Simulation summary

Experiment gives bulk CdS (hexagonal, P63mc) a band gap of 2.42 eV. At the PBE+D3(BJ) level, the (10-10) surface of wurtzite CdS in P63mc (3.6 Å film) shows a theoretical minimum direct band gap of 1.973 eV. According to PBE, a carbon substitutional on nitrogen (next to 2 Nb and 4 Ti) in monoclinic titanium niobium nitride Ti$_4$NbN$_5$ in #12 (substituted fraction x = 1/15) has a density of states N(E) averaged over approximately E$_F$ ± 0.4 eV of 0.411 states/eV per atom. According to vdW-DF-C09, a neutral sodium vacancy defect (site 1 of 3) in trigonal Na$_2$SeO$_3$ in #150 (36-atom supercell, referenced to the pure elements) (remark: doubtful: it includes the strain energy of another functional's geometry) has a formation enthalpy of 4.39 eV. According to CHGNet 0.3.0 (machine-learned potential), tetragonal Zn$_2$SnGeP$_4$ in #82 has a cell volume per atom of 22.0 Å³ per atom. According to WC, zinc blende SiGe has a Voigt–Reuss–Hill shear modulus of 56.11 GPa, a Young's modulus (Voigt–Reuss–Hill average) of 137.0 GPa, a Poisson's ratio (Voigt–Reuss–Hill average) of 0.221, a polycrystalline P-wave velocity of 6.336 km s⁻¹, an isotropic aggregate V$_S$ of 3.793 km s⁻¹ and a Debye temperature from elastic constants of 449.8 K. In experiments on Zr2N2S (P63/mmc), the volume is 14.47 Å³/atom (diffraction). At the LDA level, hexagonal Zr$_2$N$_2$S in #194 shows a cell volume per atom of 13.9 Å³ per atom. At the PW91 level, a (100)-oriented surface of FeB-type TiSi in #62 (9.7 Å thick) shows a work function φ of 2.69 eV. According to LDA, an atomically thin sheet of monoclinic tantalum molybdenum selenide TaMoSe$_4$ in #8 (1L) has a density of states N(E) averaged over approximately E$_F$ ± 0.2 eV of 0.627 states/eV per atom. At the LAK level, the neutral boron interstitial in tetragonal ZrSiS in #129 (24-atom supercell, referenced to the pure elements) (remark: doubtful: it includes the strain energy of another functional's geometry) shows a formation enthalpy of 3.90 eV. At the PBE level, a (10-10)-oriented surface of hexagonal Sn$_2$CGe in #186 (13.5 Å thick) shows a work function φ of 4.67 eV. According to PBE, the (11-20) surface of Rb2PtC2 in P-3m1 (11.0 Å film) has a theoretical band gap E$_g$ of 0.69 eV. According to PBEsol, the (11-20) surface of B3AlN4 in P3m1 (5.4 Å film) has an avg. NN distance r$_{NN}$ of 1.472 Å, a film thickness (nucleus to nucleus) of 4.876 Å and a shortest interatomic distance d$_{min}$ of 1.406 Å.